First-principles data

| Compound | Space group | Method | Remark | Computed E$_{g}$ [eV] | observed |
|---|---|---|---|---|---|
| La6Ag5 | Immm | DFT (r2SCAN) | - | 0.00 | - |
| Zr$_{5}$Pt$_{3}$ | P6$_{3}$/mcm | DFT (r2SCAN) | - | 0.00 | band gap 0 eV (a metal, no gap) |
| double perovskite Ba2MnWO6 | - | hybrid DFT (HSE06) | - | 3.28 | - |
| PdAg$_{4}$Au$_{5}$ | P4/mmm | DFT (r2SCAN) | - | 0.00 | - |
| AlSbI$_{6}$ | C2/m | r2SCAN+rVV10 | - | 2.22 | - |
| Cs2KGdAt6 | Fm-3m | hybrid DFT (HSE06) | - | 3.63 | - |
| BaMnIrO$_{6}$ | P312 | r2SCAN+U | - | 0.55 | - |
| Zn2Sc2O5 | R3m | hybrid DFT (HSE06) | - | 4.26 | - |
| Li3LuSb2 | P-3m1 | hybrid DFT (HSE06) | - | 0.19 | - |
| KCoZrS$_{3}$ | Cmcm | DFT (r2SCAN) | - | 0.50 | - |
| PtIrO$_{4}$ | I4$_{1}$md | hybrid DFT (HSE06) | - | 1.16 | - |
| ZrTi$_{4}$In | Cmmm | DFT (r2SCAN) | - | 0.00 | - |
| Ag$_{3}$VSe$_{2}$S$_{2}$ | Cmm2 | hybrid DFT (HSE06) | - | 1.59 | - |
| HfSnS$_{3}$ | P2$_{1}$/m | hybrid DFT (HSE06) | - | 0.93 | - |
| FePdCl5 | C2/c | hybrid DFT (HSE06) | - | 2.10 | - |
| Ag$_{2}$Ga$_{2}$Bi | P4/mbm | DFT (r2SCAN) | - | 0.00 | - |
| SrPtO$_{3}$ | Cmcm | hybrid DFT (HSE06) | - | 2.81 | - |
| Na$_{3}$(CO$_{3}$)Cl | R$\bar{3}$c | hybrid DFT (HSE06) | - | 6.07 | - |
| LiTl$_{3}$Cl$_{6}$ | P2$_{1}$/c | hybrid DFT (HSE06) | - | 2.50 | - |
| Ba$_{2}$Pb | Pnma | hybrid DFT (HSE06) | - | 0.36 | - |
| LiPbPuO$_{5}$ | C2/c | hybrid DFT (HSE06) | - | 2.82 | - |
| Mg$_{2}$CuAuSb$_{2}$ | Pm | DFT (r2SCAN) | - | 0.00 | - |
| TlY(SO$_{4}$)$_{2}$ | P$\bar{3}$m1 | DFT (r2SCAN) | - | 5.51 | - |
| Ca$_{3}$Ti$_{2}$Si$_{4}$O$_{14}$ | C2/c | hybrid DFT (HSE06) | - | 2.57 | - |
| BaS$_{2}$F$_{10}$ | C2/c | hybrid DFT (HSE06) | - | 6.39 | - |
| LiAcOS | P4/nmm | hybrid DFT (HSE06) | - | 4.19 | - |
| Tl3Pr2AcS6 | C2/m | hybrid DFT (HSE06) | 4f levels left out | 2.38 | - |
| AgSb$_{2}$F$_{11}$ | I4/mcm | hybrid DFT (HSE06) | - | 3.65 | - |
| RbCoAsF6 | P1 | hybrid DFT (HSE06) | - | 5.01 | - |
| NiRhCu | P3m1 | hybrid DFT (HSE06) | - | 0.00 | - |
| Au$_{2}$CuSi | Imm2 | DFT (r2SCAN) | - | 0.00 | - |
| Ac$_{2}$H$_{2}$SeS | P$\bar{3}$m1 | hybrid DFT (HSE06) | - | 3.27 | - |